Calculated properties

With PBEsol, we obtain for monoclinic Co3PdNi4 in C2/m (ε_biax = -1% in the (100) plane) a lattice parameter a of 7.999 Å, a cell parameter along the b axis of 3.464 Å, a unit-cell edge length c of 6.955 Å, a mass per unit volume of 9.898 g cm⁻³, a mean NN distance of 2.421 Å and a min. Pd–1NN distance of 2.516 Å. With PBEsol, we obtain for orthorhombic Ag3BiO6 in Cmmm a mean density of states in a window of roughly ±0.2 eV centred on E_F of 0.865 states/eV per atom. Calculations on Sc4NO3 in Pm-3m with r2SCAN yield a bulk modulus K of 199 GPa. With PET-MAD-S 1.6 (machine-learned potential), we obtain for TaSiC2 in P-4m2 (on the lattice of TiSiC2) (remark: without LO-TO splitting) a top zone-centre optical mode of 810 cm-1. Calculations on trigonal NbWS3Se in P3m1 with rVV10 (remark: without LO-TO splitting) yield a top zone-centre optical mode of 391 cm-1. Calculations on trigonal HfV2SiC4 in P3m1 with TM yield a mean density of states in a window of roughly ±0.2 eV centred on E_F of 0.591 states/eV per atom. With PBEsol, we obtain for orthorhombic Cu2CdSiTe4 in Aem2 a mean atomic volume of 28 Å3/atom. Calculations on tetragonal FeCo2Ni in I4/mmm with BLYP yield a mean density of states in a window of roughly ±0.2 eV centred on E_F of 1.028 states/eV per atom, an average electron speed at the Fermi level of 3.049 10⁵ m/s, a spin polarisation in the vicinity of the Fermi level of -71.32 % and a largest on-site spin moment of 2.701 μ_B. With MACE-MPA-0 (machine-learned potential), we obtain for tetragonal Hf4CrC2N3 in I4mm (remark: not the ground state; without LO-TO splitting) a top zone-centre optical mode of 709 cm-1. Calculations on tetragonal BaLa2MgS5 in I4/mcm (uniaxially strained by +2% along [110]) with PBEsol yield a computed VBM–CBM gap of 1.3 eV. With EAM (force field), we obtain for trigonal NiCuAl4 in P3m1 (ε_biax = -3% in the (10-10) plane) an elastic strain energy of 11.22 meV per atom and a mean in-plane stress σ_∥ (positive = tensile) of -4.029 GPa. Calculations on Ag3PS4 in I-42m with HSE12s yield a computed lowest direct band-gap energy E_dir of 2.689 eV. In experiments on Ag3PS4 (Pmn21), the band gap is 2.43 eV (powder, diffuse reflectance).